Computed values

In experiments on P2Se5 (P21/c), the volume is 26.97 Å³/atom (295 K, diffraction). Within PBE0, P2Se5 in P21/c is found to have a volume of 33 Å³ per atom.

Within r2SCAN+rVV10, Rb₃Nb₂AsSe₁₁ in Cc, No. 9 is found to have a lattice parameter a of 15.099 angstrom, a b of 13.216 angstrom, a lattice parameter c of 10.045 angstrom and a β of 99.97 degrees.

As measured, Fe2O3 (R-3c) has a shear modulus of 95.2 GPa (hematite, isotropic polycrystalline average), a Young's modulus of 275 GPa (hematite), a Poisson's ratio of 0.28 (hematite, isotropic polycrystalline average) and a C11 of 355.9 GPa (single crystal, 298 K, ultrasonic). Within BEEF-vdW, hematite (Fe₂O₃) is found to have an isotropic modulus of rigidity of 67.5 GPa, an effective isotropic Young modulus Y of 179 GPa, a Poisson's ratio (polycrystalline average) of 0.323, a C11 of 283 GPa, a C12 of 135 GPa and a C13 of 107 GPa.

Within DFT-PBEsol, cubic BSb is found to have a lattice parameter a of 5.221 angstrom.

Measurements on Nb3Br8 (R-3m) find a volume of 25.64 Å³/atom (diffraction). beta-Nb₃Br₈ was studied in DFT-r2SCAN, where its volume equals 27 Å³ per atom.

Experimentally, FeBr2 (P-3m1) has a formation enthalpy of -249.8 kJ/mol (298 K). Within DFT (LDA), FeBr₂ in P3̄m1, No. 164 is found to have a formation energy per atom of -0.3 eV per atom.

As measured, VSi2 (P6422) has a = 4.56, c = 6.36 Å (C40). Within LAK, hexagonal VSi₂ is found to have a lattice parameter a of 4.549 angstrom and a lattice parameter c of 6.352 angstrom.

When BP (F-43m) is measured, the band gap is 2.0 eV (298 K). c-BP (using the r²SCAN-relaxed structure) was studied in HISS, where its calculated VBM–CBM gap equals 2.4 eV.

Experimentally, RbFeMo2O8 (P-3) has an ordered moment of 3.9 μB (for Fe, 2 K, neutron diffraction). RbFeMo₂O₈ in P3̄m1, No. 164 was studied in rev-vdW-DF2, where its m_spin(Fe) equals 3.76 Bohr magnetons.

When MoN (P63mc) is measured, the band gap is 0 eV (a metal, no gap). Within DFT-HSE06, δ3-MoN is found to have a calculated VBM–CBM gap of 0.0 eV.

Experiment gives Na3WO4Cl (P4/nmm) a = 7.518, c = 5.36 Å (293 K, diffraction). Na₃WO₄Cl in P4/nmm, No. 129 was studied in DFT-HSE06, where its lattice parameter a equals 7.520 angstrom and its lattice parameter c equals 5.359 angstrom.

In experiments on Er (P63/mmc), a = 3.559, c = 5.587 Å (hcp). Within BLYP, Er in P6₃/mmc, No. 194 is found to have a lattice parameter a of 3.616 angstrom and a lattice parameter c of 5.598 angstrom.

wolframite-type MgMoO4 in P2/c was studied in r2SCAN+D3, where its lattice parameter a equals 4.674 angstrom, its b equals 5.676 angstrom, its lattice parameter c equals 4.872 angstrom and its β equals 89.92 degrees.

CrSi in P213 was studied in vdW-DF-cx, where its magnetic moment equals 0.0 Bohr magnetons per atom.

Experimentally, ZrCl3 (P63/mcm) has a = 6.383, c = 6.139 Å. Within PBE+D3, ZrCl3 in P63/mcm is found to have a lattice parameter a of 6.354 angstrom and a lattice parameter c of 6.008 angstrom.

Experimentally, BaF2 (Fm-3m) has a static permittivity of 7.33 (cubic, at 2 MHz). Within r2SCANh, fluorite-type BaF₂ is found to have a static relative permittivity of 8.

When TlI (Pm-3m) is measured, the zone-centre TO phonon is 52 cm⁻¹ (CsCl type). CsCl-type TlI in Pm-3m was studied in PBE+D3 (remark: without LO-TO splitting), where its top zone-centre optical mode equals 33 cm⁻¹.

Within r2SCAN0, vacancy-ordered double perovskite Rb₂SnBr₆ in Fm3̄m, No. 225 is found to have a formation energy per atom of -1.4 eV per atom.

When Ga4SnS7 (Pc) is measured, the band gap is 3.1 eV. Within r2SCANh, Ga₄SnS₇ in Pc, No. 7 is found to have a calculated VBM–CBM gap of 3.3 eV.

In experiments on Co3O4 (Fd-3m), the bulk modulus is 190 GPa. Co3O4 in Fd-3m was studied in DFT (LDA), where its bulk modulus B_0 equals 255 GPa.

In experiments on K2SO4 (Pnma), a = 7.422, b = 5.723, c = 9.998 Å (15 K, diffraction, on the paper's own axes). β-K₂SO₄ was studied in DFT (LDA), where its lattice parameter a equals 7.254 angstrom, its b equals 5.588 angstrom and its lattice parameter c equals 9.778 angstrom.

CaTe2O5 in P21/c was studied in RPBE, where its high-frequency dielectric constant equals 3.35.

In experiments on HoPO4 (I41/amd), the bulk modulus is 152 GPa (zircon, single crystal, 300 K, high-pressure single-crystal XRD). HoPO4 in I41/amd was studied in DFT-PBEsol, where its bulk modulus B_0 equals 155 GPa.

In experiments on ZrW2O8 (P213), the C11 is 128.4 GPa (alpha, cubic, 300 K, resonant ultrasound) and the C12 is 75.5 GPa (0 K, resonant ultrasound). Within B3LYP, ZrW₂O₈ in P2₁3, No. 198 is found to have an isotropic modulus of rigidity of 33.9 GPa, an effective isotropic Young modulus Y of 91.0 GPa, a Poisson's ratio (polycrystalline average) of 0.341, a C11 of 150 GPa, a C12 of 67.9 GPa and a C13 of 67.9 GPa.